| Formula | Symmetry | Case | Functional | Result | lab value |
|---|---|---|---|---|---|
| hexagonal LiO | P6₃/mmc, No. 194 | applied [0001]–[11-20] shear of +4.5% | LDA | calculated minimum vertical band gap 2.217 eV | unstrained LiO (P63/mmc): optical gap = 3.0 eV (powder, 295 K, UV/Vis diffuse reflectance) |
| hexagonal AlNaAsH | P6₃mc, No. 186 | -2% strain applied along the [11-20] axis | PBEsol | E_strained − E_unstrained 2.030 meV atom⁻¹; σ_uniaxial (tensile > 0) -1.772 GPa | - |
| KTaO3 | Pm-3m | - | PBEsol+SOC | calculated Eg 1.92 eV | band gap = 3.6 eV (n-type) |
| monoclinic SnHfO₄ | C2/c, No. 15 | (100) plane strained biaxially by +1.5%, remaining dimensions unchanged | HSE06+BSE | n_BSE(589 nm) 2.214 | - |
| cubic perovskite MgCsCl₃ | - | external pressure of 2 GPa | LDA | calculated Eg 3.67 eV | MgCsCl3 (P63/mmc) at ambient pressure: band gap = 8.5 eV |
| Ca3Sr3As4P2 | P-62m | on the lattice of Ba3Sr3As4P2 | HSE06 | calculated minimum vertical band gap 1.192 eV | - |
| tetragonal Ga₂AgAsSe₂ | I-4m2, No. 119 | - | LDA | lowest zone-centre optic mode frequency (negative when imaginary) 37.14 1/cm | - |
| orthorhombic Al₂PAs | Pmc2₁, No. 26 | external pressure of 4 GPa | r²SCAN | lowest zone-centre optic mode frequency (negative when imaginary) 74.99 1/cm; average lattice thermal conductivity at 300 K 51.12 W m⁻¹ K⁻¹; average κL at 300 K (isotopically pure) 51.12 W m⁻¹ K⁻¹ | - |
| rhombohedral AlGaN₂ | R3m, No. 160 | - | PBEsol | formation energy from the elements -1.06 eV per atom | - |
| SrCuSeF | P4/nmm | -2% uniaxial strain along [110] | HISS | calculated minimum vertical band gap 2.972 eV; E_strained − E_unstrained 1.586 meV atom⁻¹; σ_uniaxial (tensile > 0) -1.403 GPa | SrCuSeF (P4/nmm): band gap = 2.8 eV (film, UV-vis-NIR optical transmission) |
| cubic InIrZrMg | F-43m, No. 216 | -3% strain applied along the [110] axis | r²SCAN | volume per atom 17.8 A^3/atom | - |
| rhombohedral LuLi₂O₆Br | R-3, No. 148 | external pressure of 8 GPa | r²SCAN | ε(0) 13.0 | - |
| monoclinic VNbB₈ | C2/m, No. 12 | - | LDA | density of states within about 0.4 eV of the Fermi energy 0.300 states/eV per atom; mixing energy relative to VB₄ and NbB₄ in the Immm structure 28.84 meV atom⁻¹ | - |
| orthorhombic Ga₂S₃ | Imm2, No. 44 | (001) plane strained biaxially by +1%, remaining dimensions unchanged | SCAN+rVV10 | E_strained − E_unstrained 1.176 meV atom⁻¹; mean in-plane stress (negative in compression) 0.920 GPa | - |
| 2H-SnS₂ | P-3m1, No. 164 | (10-10) biaxial strain, ε = -0.8% | rVV10 | E_strained − E_unstrained 0.776 meV atom⁻¹; mean in-plane stress (negative in compression) -0.671 GPa | - |
| cubic BiPt₄Mn₄Sb₃ | P-43m, No. 215 | - | TM | density of states within about 0.4 eV of the Fermi energy 0.297 states/eV per atom; spin polarization near the Fermi level 57.42 %; highest spin moment of any atom 3.917 Bohr magnetons | - |
| Sr2CuO2Br | R-3m | - | PBEsol | formation energy from the elements -2.15 eV per atom | - |
| ZnAlSbTe | R3m | -2% uniaxial strain along [1-100] | PBEsol | calculated minimum vertical band gap 1.017 eV | - |
| orthorhombic Sr₂GeO₄ | Ama2, No. 40 | (010) plane strained biaxially by -3%, remaining dimensions unchanged | PBEsol | ε(0) 10.7 | - |
| tetragonal BeH₂ | I-42d, No. 122 | - | HSE06 | length of lattice vector a 4.010 angstrom; unit-cell edge length c 6.047 angstrom; theoretical density 0.753 g/cm³; mean nearest-neighbour (NN) spacing 1.425 angstrom; mean H–neighbor distance (2 nearest neighbors) 1.425 angstrom | BeH2 (amorphous): density = 0.65 g/cm³ (298 K) |
| PdPt2Sn4 | Cm | - | MACE-MPA-0 (machine-learned potential) | volume per atom 21.3 A^3/atom | - |
| LaInN | P4/nmm | - | r²SCAN | theoretical density 5.560 g/cm³; mean nearest-neighbour (NN) spacing 2.628 angstrom; length of lattice vector a 4.242 angstrom; unit-cell edge length c 8.886 angstrom; avg. NN distance at the N site (4 neighbors) 2.375 angstrom | - |
| monoclinic AcLi₂BSe₃S | Cm, No. 8 | - | SCAN0 | volume per atom 20.8 A^3/atom | - |
| tetragonal MoW₂Ta₂ | I4mm, No. 107 | +1% strain applied along the [100] axis | EAM (force field) | lowest zone-centre optic mode frequency (negative when imaginary) 92.76 1/cm | - |